calcium metaborate in #66 / HISS+SOC / V/N: 10 Å³ per atom [experiment: CaB2O4 (Pccn): volume 10.35 Å³/atom (diffraction)]
Co2Fe3 in #12 / DFT-r2SCAN / shortest Fe–neighbor distance in the first coordination shell: 2.444 angstrom / maximum distance from Fe to its first-shell neighbors: 2.482 angstrom
Y2RuNi in #123 / optB88-vdW / calculated band-gap energy: 0.0 eV
Mg2In2BrCl5 in #139 / GAM / electron band mass: 0.42 m0
Sr4ZnO5 in I4 / DFT (LDA) / calculated minimum direct energy gap: 2.548 eV
Ag2CdZrS4 in #121 / DFT-PBEsol / elastic stiffness c13: 57.59 GPa / elastic stiffness c33: 68.53 GPa / elastic stiffness c44: 11.04 GPa / VRH Poisson's ratio: 0.429 / vL (polycrystal): 3.983 km/s / vt (polycrystal): 1.404 km/s
Pb2HgSn3Se6 in #12, -3% uniaxial deformation along [010] / DFT-PBEsol (remark: without LO-TO splitting) / highest Γ-point phonon frequency: 149 cm^-1
SrGa2SiN4 in I-42m, on the lattice of CaGa2SiN4 / DFT-r2SCAN / calculated minimum direct energy gap: 2.265 eV
TaPd in P4/nmm / DFT-PBEsol / basal-plane ρe-ph at room temperature: 13.12 uOhm cm / ρph(300 K) along c: 24.64 uOhm cm / total EPC strength λ: 0.382 / mean free path of electrons at room temperature: 8.508 nm
CsRbCaBrI3 in #44 / DFT (LDA) / V/N: 42 Å³ per atom
CuPt-ordered GaAlAs2 in R3m, +1.5% biaxial strain in the (0001) plane / GFN1-xTB (tight binding) / elastic strain energy: 3.768 meV/atom / avg. in-plane stress (+ = tension): 1.728 GPa
Pb5ZnSe6 in #12 / DFT-HSE06 / V/N: 28 Å³ per atom
InGaAlAs3 in Cm / EV93 / orientationally averaged effective hole mass (harmonic average): 0.178 m0
CaMgZnAl in #216 / DFT-HSE06 / K0: 43 GPa
SrLaAg2Si2 in #164 / DFT-r2SCAN / E_f: -0.5 eV atom⁻¹
CsH2N in #11 / HSEsol / calculated band-gap energy: 3.2 eV
AlIn2Te2S2 in #8 / HISS / V/N: 25 Å³ per atom
Al3InPAsSb2 in #8 / DFT-PBEsol / vL (polycrystal): 4.805 km/s / vt (polycrystal): 2.655 km/s / Debye temperature from elastic constants: 295.8 K
Pd3AgCu2 in #164, strained +3.6% in shear between [11-20] and [0001] / DFT-HSE06 / near-Fermi-level density of states (DOS, window half-width ≈ 0.2 eV): 0.317 states/eV per atom / elastic strain energy: 2.482 meV/atom / shearing stress (τ): 1.584 GPa
CdMg5S5Se in #156 / DFT-PBEsol / electron band mass: 0.24 m0
AlGa2B6 in #166 / PET-MAD-S 1.6 (machine-learned potential) / V/N: 9 Å³ per atom
Sr3VPO8 in #160, at a pressure of 5 GPa / DFT-PBEsol / lowest Γ-point phonon frequency excluding acoustic modes (imaginary reported as negative): -54.48 cm^-1
ZrPb2S3Se3 in #156 / DFT-r2SCAN (remark: doubtful: it includes the strain energy of another functional's geometry) / E_f: -0.6 eV atom⁻¹
SrCa2MgO4 in #65 / DFT-PBEsol / electron band mass: 0.59 m0
YAlN2 in #156, uniaxial [1-100] strain of +3%, laterally clamped / DFT-PBEsol / calculated band-gap energy: 1.7 eV
K2PtS2 in #36, at a pressure of 1 GPa / DFT-HSE06 / calculated band-gap energy: 2.5 eV
vanadium diantimonide in #140, -2% (110) biaxial strain / PET-OMat-S (machine-learned potential) / lowest Γ-point phonon frequency excluding acoustic modes (imaginary reported as negative): 101.7 cm^-1
Nb3Mo5 in #229 / LDA (VWN) / near-Fermi-level density of states (DOS, window half-width ≈ 0.2 eV): 0.511 states/eV per atom
Y4In3GaSe2 in #6, uniaxial [010] strain of +2.4%, laterally clamped / DFT-HSE06 / calculated band-gap energy: 0.0 eV
calcium thioaluminate in #166, strained +1.5% in shear between [1-100] and [0001] / rVV10 (remark: without LO-TO splitting) / highest Γ-point phonon frequency: 567 cm^-1
MgYLu2O in #123, using the MgYSc2O cell parameters / MS-PBEl / near-Fermi-level density of states (DOS, window half-width ≈ 0.2 eV): 0.521 states/eV per atom
Ti4ZrMo3C4 in R3m / BEEF-vdW / E_f: -0.4 eV atom⁻¹